Q: What does PBEsol give for BaTi$_2$AlO$_6$ (Cm) (uniaxially strained by -1% along [001])?
A: The average DOS within approximately ±0.2 eV of the Fermi level is 0.305 states/eV per atom, the spin polarisation of the electronic states near the Fermi level is 74.72 %, the largest atomic spin magnetic moment is 0.508 Bohr magnetons, the strain energy is 1.069 meV atom⁻¹ and the uniaxial stress (+ tensile, − compressive) is -2.916 GPa.

Q: What does HSE06 give for PdCu$_2$Al$_3$ (P4/mmm) ((001) in-plane biaxial strain of +1.6%)?
A: The average DOS within approximately ±0.2 eV of the Fermi level is 0.187 states/eV per atom.

Task: estimate the r2SCAN+SOC result for MnRu$_5$Si$_4$ (P4/mmm) (remark: not the ground state).
Answer: average DOS within approximately ±0.2 eV of the Fermi level 0.330 states/eV per atom, largest atomic spin magnetic moment 3.730 Bohr magnetons and maximum magnitude of the site-projected orbital moment 0.012 Bohr magnetons

Q: What does PBEsol give for Au$_4$Ag$_3$ (Immm)?
A: The average DOS within approximately ±0.2 eV of the Fermi level is 0.243 states/eV per atom, the Voigt–Reuss–Hill shear modulus is 33.12 GPa, the Young's modulus (Voigt–Reuss–Hill average) is 92.59 GPa, the Hill-averaged Poisson ratio is 0.398, the longitudinal wave speed c$_L$ in a polycrystal is 3.527 km/s and the speed of sound (shear waves, polycrystal) is 1.453 km/s.

Q: What does r2SCAN+rVV10 give for CuN2 (R-3m) (on the lattice of CuO2)?
A: The average DOS within approximately ±0.2 eV of the Fermi level is 0.461 states/eV per atom and the ⟨v$_F$⟩ is 3.866 10⁵ m/s.

Q: What does r2SCAN give for TaPd$_3$Si$_5$ (Imm2) (fixed TaNi$_3$Si$_5$ cell)?
A: The average DOS within approximately ±0.2 eV of the Fermi level is 0.445 states/eV per atom.

Q: What does optB88-vdW give for LaIrGa$_2$ (Cmcm)?
A: The average DOS within approximately ±0.2 eV of the Fermi level is 0.649 states/eV per atom.

Q: What does HSE06 give for WSbBi (I4/mmm) (+1.6% uniaxial strain along [001])?
A: The average DOS within approximately ±0.2 eV of the Fermi level is 0.329 states/eV per atom.

Task: estimate the HSEsol result for Ni$_6$Ga$_2$Al (C2/m).
Answer: average DOS within approximately ±0.2 eV of the Fermi level 0.409 states/eV per atom

Q: What does TM give for SrAlBi$_2$ (P4/mmm)?
A: The average DOS within approximately ±0.2 eV of the Fermi level is 0.412 states/eV per atom and the ⟨v$_F$⟩ is 8.354 10⁵ m/s.

Task: estimate the PBEsol result for YSc$_2$Pd$_3$ (P4/mmm) ((001) in-plane biaxial strain of -0.8%).
Answer: average DOS within approximately ±0.2 eV of the Fermi level 0.673 states/eV per atom and direction-averaged in-plane stress σ$_{ip}$ (positive for tension) -1.573 GPa

Q: What does HSE06 give for Hf$_3$Zr$_3$PtCu (R3)?
A: The average DOS within approximately ±0.2 eV of the Fermi level is 0.729 states/eV per atom.

Q: What does PBEsol give for La$_5$As$_4$P (I4/mmm)?
A: The average DOS within approximately ±0.2 eV of the Fermi level is 0.108 states/eV per atom.

Q: What does r2SCAN give for Ca$_2$Au$_3$P (R$\bar{3}$m)?
A: The average DOS within approximately ±0.2 eV of the Fermi level is 0.409 states/eV per atom.

Task: estimate the rev-vdW-DF2 result for Y$_3$Zn$_2$Ga (P$\bar{3}$m1) ((0001) in-plane biaxial strain of +1.6%).
Answer: average DOS within approximately ±0.2 eV of the Fermi level 0.926 states/eV per atom

Task: estimate the WC result for Au$_6$In$_2$Bi (C2/m) (remark: doubtful: it relaxed to a cell whose proportions differ from the given one's by over 8%).
Answer: average DOS within approximately ±0.2 eV of the Fermi level 0.361 states/eV per atom

Q: What does r2SCAN give for CrP$_2$Se$_6$ (R3)?
A: The average DOS within approximately ±0.2 eV of the Fermi level is 0.476 states/eV per atom, the spin polarisation of the electronic states near the Fermi level is 88.55 % and the largest atomic spin magnetic moment is 2.944 Bohr magnetons.

Task: estimate the rVV10 result for the niobium rhenium sulfide Nb₂ReS₆ (Cm).
Answer: average DOS within approximately ±0.2 eV of the Fermi level 0.443 states/eV per atom, Voigt–Reuss–Hill shear modulus 32.34 GPa, Young's modulus (Voigt–Reuss–Hill average) 81.19 GPa and Hill-averaged Poisson ratio 0.255

Q: What does HSE06 give for Hf$_3$B$_2$N (P$\bar{3}$m1) (uniaxially strained by +1.2% along [0001])?
A: The average DOS within approximately ±0.2 eV of the Fermi level is 0.238 states/eV per atom, the strain energy is 1.728 meV atom⁻¹ and the uniaxial stress (+ tensile, − compressive) is 3.575 GPa.

Q: What does r2SCAN give for TaZnGa$_2$ (P4/mmm)?
A: The average DOS within approximately ±0.2 eV of the Fermi level is 0.463 states/eV per atom.

Q: What does TPSS give for Zr$_3$Pd$_5$ (P4/mmm) (uniaxially strained by +2.25% along [110])?
A: The average DOS within approximately ±0.2 eV of the Fermi level is 0.551 states/eV per atom.

Task: estimate the r2SCAN result for CaIrGaSn (Cmc21).
Answer: average DOS within approximately ±0.2 eV of the Fermi level 0.449 states/eV per atom

Q: What does HSE06 give for Ta3W3Mo2 (Immm) (+1.2% uniaxial strain along [001])?
A: The average DOS within approximately ±0.2 eV of the Fermi level is 0.434 states/eV per atom, the strain energy is 1.958 meV atom⁻¹ and the uniaxial stress (+ tensile, − compressive) is 3.358 GPa.

Q: What does TM give for neptunium phosphide (P6$_3$/mmc)?
A: The average DOS within approximately ±0.2 eV of the Fermi level is 1.540 states/eV per atom, the ⟨v$_F$⟩ is 1.558 10⁵ m/s, the spin polarisation of the electronic states near the Fermi level is 75.66 % and the largest atomic spin magnetic moment is 3.717 Bohr magnetons.
As measured, NpP (Fm-3m) has an ordered moment of 2.2 μB (for Np).

Q: What does HSEsol give for NiPd$_3$InBi (P3m1)?
A: The average DOS within approximately ±0.2 eV of the Fermi level is 0.409 states/eV per atom.

Task: estimate the PBEsol result for TaNi$_6$Sb (P4/mmm).
Answer: average DOS within approximately ±0.2 eV of the Fermi level 0.746 states/eV per atom, Voigt–Reuss–Hill shear modulus 84.30 GPa, Young's modulus (Voigt–Reuss–Hill average) 223.2 GPa, c$_{11}$ 307.5 GPa, c$_{12}$ 167.7 GPa and c$_{13}$ 167.0 GPa

Task: estimate the r2SCAN+D3(BJ) result for V$_4$TiC$_5$ (R$\bar{3}$m) ((0001) in-plane biaxial strain of -1%).
Answer: average DOS within approximately ±0.2 eV of the Fermi level 0.398 states/eV per atom, strain energy 3.865 meV atom⁻¹ and direction-averaged in-plane stress σ$_{ip}$ (positive for tension) -7.042 GPa

Q: What does r2SCAN+D4 give for P (R-3m) (started as R-3m)?
A: The average DOS within approximately ±0.2 eV of the Fermi level is 0.125 states/eV per atom.

Task: estimate the HSE06 result for MoAu$_7$ (P$\bar{6}$m2).
Answer: average DOS within approximately ±0.2 eV of the Fermi level 0.433 states/eV per atom, Voigt–Reuss–Hill shear modulus 38.82 GPa, Young's modulus (Voigt–Reuss–Hill average) 107.9 GPa, c$_{11}$ 206.4 GPa, c$_{12}$ 148.8 GPa and c$_{13}$ 123.7 GPa

Task: estimate the LAK result for HfWTi3C5 (R3m) (at 2 GPa).
Answer: average DOS within approximately ±0.2 eV of the Fermi level 0.198 states/eV per atom

Task: estimate the revTPSS result for Nb$_2$Co$_3$Cu (R$\bar{3}$m) ((10$\bar{1}$0) in-plane biaxial strain of +2%).
Answer: average DOS within approximately ±0.2 eV of the Fermi level 1.441 states/eV per atom

Task: estimate the PBEsol result for Fe3InCd2 (P4/mmm).
Answer: average DOS within approximately ±0.2 eV of the Fermi level 0.738 states/eV per atom, spin polarisation of the electronic states near the Fermi level -44.72 %, largest atomic spin magnetic moment 2.608 Bohr magnetons, MAE per unit volume (positive for easy-axis anisotropy) -1.831 MJ/m³, orbital moment m$_{orb}$ of the most strongly magnetic element 0.076 Bohr magnetons and Voigt–Reuss–Hill shear modulus 46.33 GPa